BaMn2SbBi (space group P3m1) was studied in DFT-LDA, where its V/N equals 27.1 Å^3/atom.
PbZnS<sub>2</sub> (space group P-6m2) (pressurized to 1.5 GPa) was studied in PBE0@PBE, where its calculated minimum vertical band gap equals 2.341 eV.
Within PET-OMat-S (machine-learned potential), Ge7C (space group P3m1) is found to have a single-crystal elastic constant C44 of 40.56 GPa.
Within SevenNet-l3i5 (machine-learned potential), CoMo<sub>3</sub> (space group Immm) (remark: not the ground state) is found to have an E<sub>form</sub> of 0.12 eV atom⁻¹.
Within DFT-LDA, ZrW<sub>3</sub>N<sub>4</sub> (space group C2/m) is found to have a calculated E<sub>g</sub> of 0.00 eV.
Within rigid-ion Morse (force field), MgCoO<sub>2</sub> (space group P3m1) (remark: not the ground state) is found to have a Voigt–Reuss–Hill shear modulus of 31.42 GPa, an isotropic Young's modulus in the Voigt–Reuss–Hill (VRH) scheme of 86.55 GPa, a single-crystal elastic constant C11 of 170.6 GPa, a single-crystal elastic constant C12 of 111.3 GPa, a single-crystal elastic constant C13 of 98.66 GPa and a single-crystal elastic constant C33 of 124.2 GPa.
Within DFT-LDA, In4P2AsSb (space group Pm) (remark: doubtful: it includes the strain energy of another functional's geometry) is found to have an E<sub>form</sub> of -0.14 eV atom⁻¹.
Within HSE06@PBE, a two-dimensional structure of ZrSn<sub>3</sub>S<sub>4</sub>Se<sub>4</sub> is found to have a calculated E<sub>g</sub> of 1.01 eV.
BaSrTi<sub>2</sub>O<sub>6</sub> (space group P4mm) (-1.6% isotropic strain within the (001) plane) was studied in GGA-PBE, where its V/N equals 12.8 Å^3/atom.
HfZrSi2O8 (space group Amm2) was studied in rev-vdW-DF2, where its hole conductivity effective mass (directional harmonic mean) equals 1.404 m₀.
Within SevenNet-0 (machine-learned potential), B2SbAs (space group P-4m2) is found to have a Voigt–Reuss–Hill shear modulus of 50.87 GPa, an isotropic Young's modulus in the Voigt–Reuss–Hill (VRH) scheme of 134.0 GPa, a single-crystal elastic constant C11 of 204.0 GPa, a single-crystal elastic constant C12 of 64.41 GPa, a single-crystal elastic constant C13 of 98.37 GPa and a single-crystal elastic constant C33 of 169.0 GPa.
Within GGA-PBEsol, RhIrO<sub>4</sub> (space group Cmmm) (uniaxial [001] strain of +1.6%, laterally clamped) is found to have a mean distance to the closest neighbouring atom of 1.953 Å, a shortest Rh nearest-neighbour distance of 1.976 Å and a longest Rh bond length in the first coordination shell of 1.999 Å.
AuNiSn<sub>2</sub> (space group P-6m2) (-2.4% isotropic strain within the (0001) plane) was studied in GGA-PBE, where its a-axis lattice constant equals 4.059 Å, its unit cell dimension c equals 11.17 Å, its mass per unit volume equals 10.28 g/cm3, its mean distance to the closest neighbouring atom equals 2.648 Å, its shortest Au nearest-neighbour distance equals 2.741 Å and its longest Au bond length in the first coordination shell equals 3.188 Å.
ScGe3B3 (space group R3m) was studied in DFT-LDA (remark: doubtful: it includes the strain energy of another functional's geometry), where its E<sub>form</sub> equals 0.47 eV atom⁻¹.
Nb<sub>4</sub>CN<sub>3</sub> (space group P3m1) (ordered, space group P3m1, 12% unlike pairs) was studied in r²SCAN, where its V/N equals 11.1 Å^3/atom.
InGaO<sub>3</sub> (space group R-3) (+1.2% isotropic strain within the (0001) plane) was studied in HSE06@PBE, where its calculated E<sub>g</sub> equals 2.79 eV. In experiments on unstrained InGaO3 (β-Ga2O3 type, C2/m), the band gap is 3.3 eV (approximate).
Ta<sub>6</sub>AuPd (space group Pm-3) was studied in GGA-PBEsol, where its mass per unit volume equals 16.82 g/cm3, its mean distance to the closest neighbouring atom equals 2.642 Å, its a-axis lattice constant equals 5.157 Å and its average nearest-neighbor distance at the 12-coordinate Pd site equals 2.879 Å.
GaAlO3 (space group Pnma) was studied in r2SCAN+D4 (remark: doubtful: it includes the strain energy of another functional's geometry), where its E<sub>form</sub> equals -2.69 eV atom⁻¹.
Within GGA-PBE, SrPbCl<sub>4</sub> (space group R-3m) is found to have an electron band mass of 0.77 m₀.
TaWCO (space group P3m1) was studied in r²SCAN (remark: doubtful: it includes the strain energy of another functional's geometry), where its E<sub>form</sub> equals -0.58 eV atom⁻¹.
Within PBE+D3(BJ), VSnSe<sub>4</sub> (space group P3m1) is found to have a V/N of 22.6 Å^3/atom.
Within LAK, TaRe (space group P4/nmm) is found to have a density of states within about 0.2 eV of the Fermi energy of 0.585 states/eV per atom and a Fermi velocity averaged over the Fermi surface of 3.633 10⁵ m/s.
Within optB88-vdW, WReS<sub>2</sub>Se<sub>2</sub> (space group P-6m2) is found to have a density of states within about 0.2 eV of the Fermi energy of 0.454 states/eV per atom, a Voigt–Reuss–Hill shear modulus of 30.64 GPa, an isotropic Young's modulus in the Voigt–Reuss–Hill (VRH) scheme of 76.15 GPa, a single-crystal elastic constant C11 of 164.5 GPa, a single-crystal elastic constant C12 of 21.66 GPa and a single-crystal elastic constant C13 of 21.53 GPa.
Within PBEsol+U, Ba<sub>2</sub>TiMnO<sub>6</sub> (space group Fm-3m) (remark: not the ground state) is found to have a highest spin magnetic moment among all atomic sites of 2.786 μB.
Au<sub>3</sub>Ag<sub>3</sub>Sn<sub>2</sub> (space group Amm2) (-3.6% isotropic strain within the (001) plane) was studied in DFT-LDA, where its density of states within about 0.2 eV of the Fermi energy equals 0.243 states/eV per atom and its avg. in-plane stress (+ = tension) equals -4.244 GPa.
rock-salt ZnO (space group Fm-3m) was studied in DFT-LDA, where its V/N equals 9.4 Å^3/atom. Experimentally, ZnO (P63mc) has a volume of 11.80 Å³/atom (diffraction).
Within PBE+D3(BJ), Hf<sub>3</sub>Zr<sub>2</sub>S<sub>10</sub> (space group P-3m1) is found to have an a-axis lattice constant of 3.616 Å, a unit cell dimension c of 28.69 Å, a mass per unit volume of 5.309 g/cm3, a mean distance to the closest neighbouring atom of 2.547 Å, a shortest S nearest-neighbour distance of 2.544 Å and a longest S bond length in the first coordination shell of 2.551 Å.
Within GGA-PBE, NaNdZr<sub>2</sub>O<sub>6</sub> (space group Fm-3m) (pressurized to 10 GPa) is found to have a V/N of 13.4 Å^3/atom.
TiSiO<sub>4</sub> (space group Cmmm) was studied in GGA-PBEsol, where its electron band mass equals 0.81 m₀.
Within TPSS, a two-dimensional structure of NiCl<sub>2</sub> is found to have an E<sub>vac</sub> − E<sub>CBM</sub> of 5.31 eV.
Within GGA-PBE, La2NiO4 (space group Cmce) (remark: not the ground state) is found to have a mass per unit volume of 6.925 g/cm3, a mean distance to the closest neighbouring atom of 2.170 Å, an a-axis lattice constant of 5.406 Å, a unit-cell edge length b of 12.71 Å, a unit cell dimension c of 5.593 Å and an average nearest-neighbor distance at the 4-coordinate Ni site of 1.951 Å. Measurements on it find a = 5.462, b = 12.561, c = 5.497 Å (diffraction, on the paper's own axes). Measurements on La2NiO4 (Fmmm) find a density of 7.02 g/cm³ (powder, 298 K, from literature cell parameters, X-ray density).
Si<sub>4</sub>Ge<sub>3</sub>C (space group P-43m) was studied in SCAN, where its V/N equals 18.0 Å^3/atom.